Computed values

AgMoO$_2$(AsO$_4$) (No. 19) (temperature: 300) was studied in Boltzmann equation in PET-MAD, on a structure that the potential relaxed and DFT didn't, where its ratio of coherences' conductivity κ$_C$ to total lattice thermal conductivity at 300 K (Boltzmann equation, machine-learned force field) equals 52.45 %, its four-phonon scattering fraction for heat-carrying phonons at 300 K (BTE, MLIP) equals 19.1 %, its thermal-conductivity-weighted median phonon mean free path at 300 K from the BTE with a machine-learning interatomic potential equals 1.1 nm, its lattice thermal conductivity κ$_a$ at 300 K (Boltzmann transport, ML potential) equals 1.37 W/mK, its b-axis lattice thermal conductivity at 300 K (machine-learned interatomic potential, phonon BTE) equals 0.57 W/mK and its c-axis lattice thermal conductivity at 300 K from the Boltzmann transport equation with a machine-learned potential equals 0.72 W/mK.
Within Boltzmann equation in PET-MAD, on a structure that the potential relaxed and DFT didn't, cadmium oxide (CdO) (No. 216) (temperature: 300) is found to have a ratio of coherences' conductivity κ$_C$ to total lattice thermal conductivity at 300 K (Boltzmann equation, machine-learned force field) of 1.82 %, a four-phonon scattering fraction for heat-carrying phonons at 300 K (BTE, MLIP) of 18.1 %, a thermal-conductivity-weighted median phonon mean free path at 300 K from the BTE with a machine-learning interatomic potential of 30.2 nm, a lattice thermal conductivity κ$_a$ at 300 K (Boltzmann transport, ML potential) of 14.69 W/mK, a b-axis lattice thermal conductivity at 300 K (machine-learned interatomic potential, phonon BTE) of 14.69 W/mK and a c-axis lattice thermal conductivity at 300 K from the Boltzmann transport equation with a machine-learned potential of 14.69 W/mK.
Within r2SCAN+rVV10, the (010) surface of niobium tungsten selenide (NbWSe$_4$) (No. 59) is found to have an E$_{surf}$ of 0.21 J/m².
calcium iron oxide (CaFe$_3$O$_5$) (No. 63) was studied in r²SCAN, where its atomic volume equals 10.5 Å³ per atom. In experiments on it, the volume is 10.62 Å³/atom (diffraction).
Within r2SCAN+rVV10, cesium platinum sulfide (Cs$_2$PtS$_2$) (No. 71) is found to have an atomic volume of 28.4 Å³ per atom.
intermetallic Co$_2$Pt (No. 62) was studied in G0W0@PBEsol, where its inelastic lifetime τ of 2 eV electrons from PBEsol-based G0W0 equals 2.8 fs, its electron inelastic mean free path at 2 eV (G0W0 on top of PBEsol) equals 2.5 nm, its electron inelastic mean free path at 5 eV (G0W0 on top of PBEsol) equals 1.5 nm, its τ$_h$ at 2 eV (G₀W₀, PBEsol starting point) equals 2.1 fs, its hot-hole inelastic scattering length at 2 eV by G0W0 starting from PBEsol equals 0.4 nm and its IMFP of majority-spin electrons relative to minority-spin electrons at 2 eV (single-shot GW, PBEsol orbitals) equals 10.1.
Within r²SCAN, Zn2SiS4 (I-4) (temperature: 300) is found to have a lattice thermal conductivity along the c axis at 300 K (BTE, r2SCAN) of 10.50 W/mK and a r2SCAN isotope effect P = (κ$_{pure}$ − κ$_{nat}$)/κ$_{nat}$ on the lattice thermal conductivity at 300 K of 2.8 %.
SrBi2Te4 (R-3m) was studied in r2SCAN, of the electrons alone, at long wavelengths, where its optical anisotropy Δn equals 0.694 and its real part of the refractive index equals 3.697.